DFT results

Compound & Symmetry & System & measured & Theory & Remark & Computed band-gap energy [eV] \\
\hline
Ba2BiTaO6 & R-3 & +1.6% biaxial strain in the (10-10) plane & Ba2BiTaO6 (R-3): band gap 3.2 eV (film, 40 nm, optical absorption) & HSE06@PBE & doubtful: the cells may differ in a second way, such as a distortion that only some of them made, so their differences needn't come from the stated change & 3.55 \\